According to PBE0@PBE, the (110) face of cubic InP in F-43m, #216 (film thickness 14.5 Å) has an electron affinity of 3.60 eV. In experiments on the (110) surface of InP (F-43m), the electron affinity is 4.4 eV ((110) face, derived from the photoelectric threshold). At the LDA level, the (010) face of ordered Ge0.5Sn0.5O2 in Cmmm, #65 (film thickness 10.0 Å) shows an electron affinity of 6.62 eV. According to r2SCAN+rVV10, an atomically thin sheet of alpha-SnO (2-layer-thick film) has an electron affinity of 3.46 eV. In experiments on SnO (P4/nmm), the electron affinity is 3.8 eV (printed film about 4 nm thick, UPS). According to r2SCAN, the (111) surface of Mg2Pb in Fm-3m (15.9 Å film) has an electron affinity of 3.04 eV. According to PBE0@PBE, the (10-10) face of 6H-ZnS in P63mc, #186 (film thickness 4.4 Å) has an electron affinity of 3.59 eV. Experiment gives ZnS (phase not stated) an electron affinity of 3.82 eV (300 K). At the PBE level, an atomically thin sheet of Pt4SeS5Te2 (remark: doubtful) shows an electron affinity of 4.74 eV. At the LDA level, the (100) surface of SnSiO4 in Pmn21 (7.4 Å film) shows an electron affinity of 6.20 eV. At the HSE06 level, an atomically thin sheet of IrTaTe4 shows an electron affinity of 4.46 eV. At the LDA level, the (11-20) face of Zn2MgSe3 in P3m1, #156 (film thickness 8.1 Å) shows an electron affinity of 3.89 eV. At the r2SCAN level, the (11-20) face of ScInCu2O4 in P-3m1, #164 (film thickness 8.1 Å) shows an electron affinity of 3.59 eV. According to LDA, the (10-10) face of wurtzite BN (film thickness 6.6 Å) has an electron affinity of 1.76 eV. Experiment gives BN (cubic, F-43m) an electron affinity of -0.3 eV. At the PBE level, a neutral Te-on-Se antisite defect (6-fold site) in a sheet of ordered Sc2Se1.5Te1.5 (20-atom supercell) shows an electron affinity of 4.79 eV.